Compound & Space group & System & measured & Functional & Remark & Result \\
\hline
rubidium-intercalated graphite (RbC₈) & - & [010] axis strained uniaxially by +1.2% & - & r2SCAN meta-GGA & - & energy relative to the unstrained cell 3.288 meV/atom; uniaxial stress, positive in tension 6.832 GPa \\
K₂CoO₂ & P2₁/c & - & - & PBE+U & - & volume 19.9 Å³/atom \\
scandium tantalate (ScTaO₄) & P4̄m2 & - & - & GW (G₀W₀@PBEsol) & - & theoretical band gap 4.04 eV \\
thallium chloride (TlCl) & Fm3̄m & - & TlCl (Pm-3m): volume = 29.68 Å³/atom (diffraction) & revPBE & - & volume 37.7 Å³/atom \\
Sc₅B₂N₇ & R3m & - & - & DFT (PBEsol) & - & theoretical band gap 1.84 eV \\
breithauptite (nickel antimonide) & - & - & - & PET-MAD-S 1.6 (machine-learned potential) & without LO-TO splitting & highest zone-center phonon frequency 257 cm-1 \\
CoCu₃ & R3̄m & - & - & EAM (force field) & - & volume 11.7 Å³/atom \\
Pt2SSe3 & Pm & Pm order with 33% unlike pairs & - & r2SCAN+D3(BJ) & - & volume 20.5 Å³/atom \\
Ge₄S₂SeTe & Pm & - & - & rev-vdW-DF2 & - & shortest distance from Se to its first shell of neighbours 2.603 Å; longest distance from Se to its first shell of neighbours 2.613 Å \\
SnSi₅Ge₆ & Pm & - & - & PET-OMAD-S (machine-learned potential) & - & volume 22.3 Å³/atom \\
ordered PdSi₀.₂₅Ge₀.₇₅ & Pm & at 5 GPa & - & r2SCAN meta-GGA & - & density of states within about 0.2 eV of the Fermi level 0.231 states/eV per atom \\
Ruddlesden-Popper Sr2ZrO4 & I4/mmm & -4.5% biaxial strain in the (001) plane & - & rigid-ion Morse (force field) & - & energy relative to the unstrained cell 77.01 meV/atom; mean in-plane stress, positive in tension -19.54 GPa \\